First-principles data

MoW3S8 in Imm2, No. 44 / GFN1-xTB (tight binding) / average volume per atom: 17.2 Å³/atom
PbZn4Se5 in I4/mmm, No. 139, 6 GPa / PBEsol / mean density of states in a window of roughly ±0.2 eV centred on E_F: 0.197 states/eV per atom
InCoF4 in P-43m, No. 215 / LAK (remark: doubtful) / mean density of states in a window of roughly ±0.2 eV centred on E_F: 0.191 states/eV per atom / spin polarisation of the electronic states near the Fermi level: -53.66 %
CsN2 in I4/mmm, No. 139 / r2SCAN / average volume per atom: 25.8 Å³/atom
Ba2ScMn3O7 in Pmmm, No. 47 / PBE+U / largest on-site spin moment: 4.300 Bohr magnetons
InN (indium(III) nitride) in F-43m, No. 216 / GFN1-xTB (tight binding) / average volume per atom: 17.4 Å³/atom [expt.: InN (P63mc): volume = 15.39 Å³/atom (diffraction)]
Sn3PbO4, 2D slab, uniaxial strain of +1.6% in the sheet plane, transverse to the shortest primitive vector, no Poisson relaxation / PET-MAD-S 1.6 (machine-learned potential) / energy relative to the unstrained structure: 2.243 meV atom⁻¹ / uniaxial membrane stress (negative in compression): 1.240 N/m
MnZnO3 in R32, No. 155, ε_biax = -1.5% in the (0001) plane / LDA (remark: doubtful) / directional harmonic mean hole mass ⟨1/m_h*⟩⁻¹: 4.015 mₑ
Pb2SnCrS6 in Amm2, No. 38 / MACE-MPA-0 (machine-learned potential) / formation energy: -0.37 eV per atom
CdAl2 in P-3m1, No. 164 / PBEsol / lowest zone-center optical phonon frequency (negative if imaginary): 59.90 cm⁻¹
GeSi2N4 in R3m, No. 160, uniaxial strain ε = +1.5% along [0001] / PBE / lattice parameter along the a axis: 5.611 angstrom / lattice constant c: 14.05 angstrom / calculated density: 4.807 g/cc / mean NN distance: 1.867 angstrom / min. Si–1NN distance: 1.808 angstrom / longest Si–neighbour distance in the first coordination sphere: 1.947 angstrom
Cu2GaAlO4 in P2/m, No. 10, 10 GPa / PBE+D3 / m_e*: 0.56 mₑ
MnCoSb2As2 in Pm, No. 6, 12 GPa / r2SCAN / magnetic moment: 0.31 μB per atom
Mg (magnesium metal) in Fm-3m, No. 225 / r2SCAN / C44: 29.50 GPa / ν_VRH: 0.320 / speed of sound (longitudinal, polycrystalline): 5.837 km/s / transverse elastic wave velocity in the polycrystal: 3.002 km/s / Θ_D (elastic): 354.2 K [expt.: Mg (A3, P63/mmc): Poisson's ratio = 0.291 (298 K); Mg (P63/mmc): longitudinal speed of sound = 5770 m/s (mean value), transverse speed of sound = 3.05 km/s (298 K, annealed); Mg (phase not stated): Debye temperature = 400 K (mostly from low-temperature calorimetry)]
PbSi4CGe4 in R3m / PET-MAD-S 1.6 (machine-learned potential) (remark: without LO-TO splitting) / highest-frequency Γ mode without LO–TO splitting: 741 cm⁻¹
dhcp aluminium / PBE / mean density of states in a window of roughly ±0.2 eV centred on E_F: 0.395 states/eV per atom / avg. Fermi velocity v_F: 13.07 10⁵ m/s